Simulation summary

Within AM05, Hf2Zr2O (P4/mmm) is found to have an average volume per atom of 18 Å3/atom.

Zn2OS (I-42d, tetragonal) (-3.6% equibiaxial strain in (100)) was studied in MACE-MPA-0 (machine-learned potential), where its average volume per atom equals 15 Å3/atom.

Cu2CdSiS2Te2 (C2) (+2% uniaxial strain along [001]) was studied in BEEF-vdW, where its average volume per atom equals 25 Å3/atom.

inverse Heusler Mn2RuSn (F-43m) was studied in r2SCAN meta-GGA, where its average volume per atom equals 16 Å3/atom.

bismuth oxide (Bi4O7) (P-1, triclinic) was studied in MACE-MPA-0+D3(BJ) (machine-learned potential), where its average volume per atom equals 16 Å3/atom. In the lab, Bi4O7 (P-1) shows a volume of 15.47 Å³/atom (diffraction).

AgCu4Sn (F-43m) was studied in vdW-DF-cx, where its average volume per atom equals 14 Å3/atom.

Within PBEsol+D3(BJ), InTe (Fm-3m) is found to have an average volume per atom of 28 Å3/atom. In the lab, InTe (Fm-3m) shows a volume of 29.22 Å³/atom (diffraction).

Within DFT (PBEsol), CsKPb2O3 (C2) is found to have an average volume per atom of 24 Å3/atom.